Computed values

compound & space group & case & theory & remark & result & expt. \\
\hline
LiInIr4O8 & F-43m & +1% biaxial strain in the (001) plane & GGA-PBE & - & volume 12.7 Å³ per atom & - \\
CuNbO3 & R-3c & - & r²SCAN & doubtful & hole mass (harmonic mean over directions) 2.148 m_e & - \\
Sn2Ge3SSe4 & Cm & +1% biaxial strain in the (001) plane & HSE06@PBE & - & calculated smallest direct gap 0.282 eV & - \\
KNbO3 & Pm & - & PET-OMAD-S (machine-learned potential) & - & volume 12.9 Å³ per atom & volume = 13.00 Å³/atom (diffraction) \\
SbO2 & P42/mnm & - & PW91 & - & density of states within about 0.2 eV of the Fermi level 0.337 states/eV per atom; energy relative to the C2/c structure 120.4 meV/atom & - \\
ilmenite-type MnSnO3 & R-3 & +1.5% uniaxial strain along [1-100] & DFT-LDA & - & largest spin moment on one atom 4.724 μB & - \\
M'-TaYO4 & P2/c & (010) biaxial strain, ε∥ = +2%, ε⊥ = 0 & PET-OMat-S (machine-learned potential) & - & energy relative to the unstrained cell 12.21 meV/atom; mean in-plane stress, positive in tension 7.380 GPa & - \\
Cs2Rb2Se3S3 & Cm & - & GGA-PBE & - & elastic Debye temperature 127.5 K & - \\
Mo2TiS4Se2 & - & 2D slab, in the TiSn2S4Se2 lattice & GGA-PBE & - & mean distance to the nearest neighbour 2.450 Å; height between the outermost atoms 3.300 Å; mean distance from the Mo site to its 6 nearest neighbours 2.556 Å & - \\
SnZnNiCo & P4mm & +2.4% equibiaxial strain in (001) & GGA-PBE & - & net moment 0.17 μB per atom & - \\
AuGaBr4 & - & sheet & GGA-PBE & - & mean distance to the nearest neighbour 2.616 Å; height between the outermost atoms 3.198 Å; lattice constant a 3.843 Å; lattice constant b 7.529 Å; mean distance from the Au site to its 6 nearest neighbours 2.954 Å & - \\
Ir3Te5Se & Cm & +1.6% equibiaxial strain in (010) & PET-MAD-S 1.6 (machine-learned potential) & - & energy relative to the unstrained cell 6.016 meV/atom; mean in-plane stress, positive in tension 2.523 GPa & - \\